First-principles data

Crystal; Symmetry; Case; Method; V/N [Å3/atom]; observed
MgF2; P63/mmc; no spin; r2SCAN; 10.2; MgF2 (P42/mnm): volume 10.73 Å³/atom (diffraction)
trigonal CoIrPt2Te6; P-3m1, no. 164; -; r2SCAN+rVV10; 23.3; -